Computed values

When Zr2TiZn [P42/mmc, No. 131] is calculated with LDA, the average DOS within approximately ±0.2 eV of the Fermi level is 1.024 states/eV per atom.
We ran HSE on ordered Cs0.5Rb1.5KAs [P3m1, No. 156] (P = 1 GPa) and found that its calculated band gap is 0.60 eV.
We ran r²SCAN on SnTiS2Se2 [P3m1, No. 156] (P = 4 GPa) (remark: doubtful: the gap is so narrow that the bands may be crossed or inverted) and found that its calculated band gap is 0.12 eV.
We ran GGA-PBEsol on Zn3Se2Te [Imm2, No. 44] (biaxially strained by +1.5% in the (001) plane) (remark: doubtful) and found that its static dielectric constant ε0 is 11.1.
When CsScS2 [P63/mmc] (at 1.5 GPa) is calculated with mTASK, the calculated minimum direct band gap is 3.876 eV.
When ordered Mg0.5Zn0.5S0.625Se0.375 [P3m1, No. 156] is calculated with SCAN+rVV10, the electron band mass is 0.22 mₑ.
When FrPbF3 [R3c, No. 161] is calculated with GGA-PBEsol, the hole conductivity effective mass (directional harmonic mean) is 0.447 mₑ, the Hill shear modulus is 10.73 GPa, the E_VRH is 29.42 GPa, the elastic stiffness constant C11 is 56.29 GPa, the elastic stiffness constant C12 is 38.30 GPa and the elastic stiffness constant C13 is 30.43 GPa.
When Hf2MoPd [P4/mmm, No. 123] is calculated with GGA-PBEsol, the heat of formation is -0.45 eV atom⁻¹.
We ran HSE06+D3(BJ) on HfSe3 [P21/m, No. 11] (+1.5% uniaxial deformation along [010]) and found that its calculated minimum direct band gap is 1.157 eV, its strain energy Es is 2.063 meV per atom and its uniaxial tensile stress (negative in compression) is 1.988 GPa.
We ran r²SCAN on InAl2P2As [P3m1, No. 156] and found that its heat of formation is -0.56 eV atom⁻¹.
We ran MACE-MPA-0 (machine-learned potential) on CsK2CeCl6 [R3, No. 146] (remark: without LO-TO splitting) and found that its top zone-centre optical mode is 218 1/cm.
When ordered In0.5Al0.5P0.75As0.25 [P-4m2, No. 115] (+3% uniaxial deformation along [110]) is calculated with GGA-PBEsol, the strain energy Es is 4.569 meV per atom and the uniaxial tensile stress (negative in compression) is 2.164 GPa.
When Ca2PtSe [P4/mmm, No. 123] is calculated with TASK (remark: doubtful), the hole conductivity effective mass (directional harmonic mean) is 0.433 mₑ.
We ran GGA-PBEsol on CuSc3P2Te2 [P-4m2, No. 115] (remark: without LO-TO splitting) and found that its top zone-centre optical mode is 389 1/cm.
As measured, unstrained MnCo2Si (Fm-3m) has a volume of 11.09 Å³/atom (diffraction). When Heusler MnCo2Si [Fm-3m] (+1.5% biaxial strain in the (110) plane) is calculated with HSE, the mean atomic volume is 11.2 A^3/atom.
We ran GGA-PBEsol on ordered LiAgSe0.75S0.25 [Cm, No. 8] and found that its mean atomic volume is 18.9 A^3/atom.